Computed values

Ra2MgSeO6 [Fm-3m] / r2SCAN / heat of formation: -2.10 eV atom⁻¹
cubic Hf-Ta-Nb-Ir compound HfTaNbIr [No. 216] / r2SCAN / mean density of states in a window of roughly ±0.2 eV centred on EF: 0.826 states/eV per atom / average Fermi velocity: 3.447 10⁵ m/s / ħω_p (directional average): 4.806 eV / direction-averaged resistivity scaling figure of merit (ρ0λ): 10.26 10⁻¹⁶ Ω m²
cubic Ta-Fe-Ir-Al compound TaFeIrAl [No. 216] / mBEEF / magnetic moment per atom: 0.25 μB/atom
TiVW6 [P4/mmm] / r2SCAN+SOC (remark: doubtful: the average over energy may be far from the value at the Fermi level itself, and can even change the other way) / mean density of states in a window of roughly ±0.2 eV centred on EF: 0.567 states/eV per atom
CuAgZnGeS4 [I-4] / PET-OMAD-S (machine-learned potential) / bulk elastic modulus: 75 GPa
Li2CaTiO4 [I-42m] / MACE-MPA-0 (machine-learned potential) (remark: without LO-TO splitting) / highest optical phonon frequency at Γ: 682 cm-1
Sr2GeO4 [I4/mmm], +1% biaxial strain in the (001) plane / RS-DDH / computed direct band gap: 5.802 eV
tetragonal V5RuGe2 (vanadium ruthenium germanide) [No. 115] / LDA / mean density of states in a window of roughly ±0.2 eV centred on EF: 0.538 states/eV per atom
WSiGe [P3212] / PBEsol / stiffness matrix element C44: 121.9 GPa / VRH Poisson's ratio: 0.243 / polycrystalline P-wave velocity: 5.871 km/s / polycrystalline transverse sound velocity: 3.418 km/s / θD^el: 467.4 K
MoCo [P4/mmm] / HSE06 (remark: without LO-TO splitting) / highest optical phonon frequency at Γ: 251 cm-1
tetragonal Nb-W-Ir compound NbW2Ir3 [No. 123] / PET-OMat-S (machine-learned potential) / Hill-averaged shear modulus GH: 155.9 GPa / Hill-averaged Young's modulus: 398.4 GPa / stiffness matrix element C11: 584.6 GPa / stiffness matrix element C12: 99.20 GPa / stiffness matrix element C13: 200.2 GPa / stiffness matrix element C33: 527.5 GPa
orthorhombic Rb2Cu2HfS4 (rubidium copper hafnium sulfide) [No. 21], +3% uniaxial strain along [001] / PET-MAD-S 1.6 (machine-learned potential) / atomic volume: 24.6 A^3/atom
orthorhombic Na2HgSiS2Se2 [No. 42] / r2SCAN (remark: doubtful) / hole effective mass (harmonic mean over directions): 1.043 mₑ
Al6Si5 [R-3c], -0.8% biaxial strain in the (0001) plane / MS-B86bl / atomic volume: 19.1 A^3/atom
SOD-magnesium monoxide / r2SCAN / atomic volume: 14.4 A^3/atom; vs lab value: MgO (Fm-3m): volume 9.44 Å³/atom (diffraction)
rhombohedral Al3B4N7 [No. 160], at 5 GPa / PBEsol (remark: without LO-TO splitting) / highest optical phonon frequency at Γ: 1240 cm-1